When Li2GeO3 [#36] is calculated with PBE+D3, the ion-clamped dielectric constant is 3.06.
We ran AM05 on pseudo-hollandite TlCr5Se8 and found that its V/N is 19.8 A^3/atom. Experiment gives it a volume of 20.76 Å³/atom (diffraction).